revPBE+D3 gives W (Im-3m, #229) an elastic constant C33 of 561 GPa, an elastic constant C44 of 164 GPa and an elastic constant C66 of 164 GPa. When it is measured, the C44 is 151 GPa (bcc, single crystal, 298 K).
DFT (r2SCAN) predicts that rhombohedral Bi (R-3m) has an elastic constant C33 of 25.3 GPa, an elastic constant C44 of 11.7 GPa and an elastic constant C66 of 24.1 GPa. Experiment gives Bi (R-3m) a C33 of 38.2 GPa (single crystal, 295 K), a C44 of 13.5 GPa (4.2 K, ultrasonic pulse echo) and a C66 of 19.4 GPa (single crystal, 301 K).
revPBE+D3 predicts that zircon-type HoVO₄ has an elastic constant C33 of 300 GPa, an elastic constant C44 of 45.9 GPa and an elastic constant C66 of 17.4 GPa. Measurements on it find a C33 of 310.5 GPa, a C44 of 48.5 GPa and a C66 of 16.1 GPa.
BLYP predicts that praseodymium ruthenium phosphide (PrRu₄P₁₂) (Im-3, #204) has an elastic constant C33 of 252 GPa, an elastic constant C44 of 94.8 GPa and an elastic constant C66 of 94.8 GPa.
rVV10 predicts that α-Bi₂Te₃ has an elastic constant C33 of 37.2 GPa, an elastic constant C44 of 22.4 GPa and an elastic constant C66 of 23.3 GPa. Measurements on it find a C33 of 47.68 GPa (single crystal, 300 K), a C44 of 27.38 GPa (single crystal, 300 K, sound velocity) and a C66 of 23.35 GPa (single crystal, 300 K, sound velocity).
DFT (LDA) predicts that half-Heusler HfNiSn (F-43m, #216) has an elastic constant C33 of 281 GPa, an elastic constant C44 of 82.5 GPa and an elastic constant C66 of 82.5 GPa.
SCAN gives filled skutterudite CeOs₄P₁₂ an elastic constant C33 of 380 GPa, an elastic constant C44 of 134 GPa and an elastic constant C66 of 134 GPa.
vdW-DF2 predicts that orthorhombic CaSnO₃ has an elastic constant C33 of 219 GPa, an elastic constant C44 of 64.1 GPa and an elastic constant C66 of 81.3 GPa.
DFT (LDA) gives Pd (Fm-3m, #225) an elastic constant C33 of 274 GPa, an elastic constant C44 of 78.3 GPa and an elastic constant C66 of 78.3 GPa. Experiment gives it a C44 of 71.7 GPa (single crystal, 300 K, adiabatic).
DFT (LDA) predicts that hexagonal La₂O₃ has an elastic constant C33 of 138 GPa, an elastic constant C44 of 70.2 GPa and an elastic constant C66 of 46.0 GPa.
BEEF-vdW gives NaSi₃BO₈ (P-1, #2) an elastic constant C33 of 119 GPa, an elastic constant C44 of 58.9 GPa and an elastic constant C66 of 37.9 GPa.
r2SCAN+rVV10 gives diaspore (AlO(OH)) (Pnma, #62) an elastic constant C33 of 267 GPa, an elastic constant C44 of 100 GPa and an elastic constant C66 of 134 GPa.
hybrid DFT (HSE06) gives alpha-NiS (P63/mmc) an elastic constant C33 of 184 GPa, an elastic constant C44 of 45.9 GPa and an elastic constant C66 of 55.6 GPa.
rVV10 gives intermetallic CaZn₂ (Imma, #74) an elastic constant C33 of 69.3 GPa, an elastic constant C44 of 21.2 GPa and an elastic constant C66 of 15.2 GPa.
rev-vdW-DF2 gives hcp Er an elastic constant C33 of 94.5 GPa, an elastic constant C44 of 29.3 GPa and an elastic constant C66 of 29.8 GPa. Experiment gives it a C33 of 85.5 GPa (hcp, single crystal, 298 K) and a C44 of 27.4 GPa (295 K, measured values compiled by Hearmon).
rev-vdW-DF2 gives chlorargyrite (AgCl) an elastic constant C33 of 70.4 GPa, an elastic constant C44 of 5.0 GPa and an elastic constant C66 of 5.0 GPa. In experiments on it, the C44 is 6.2 GPa (295 K).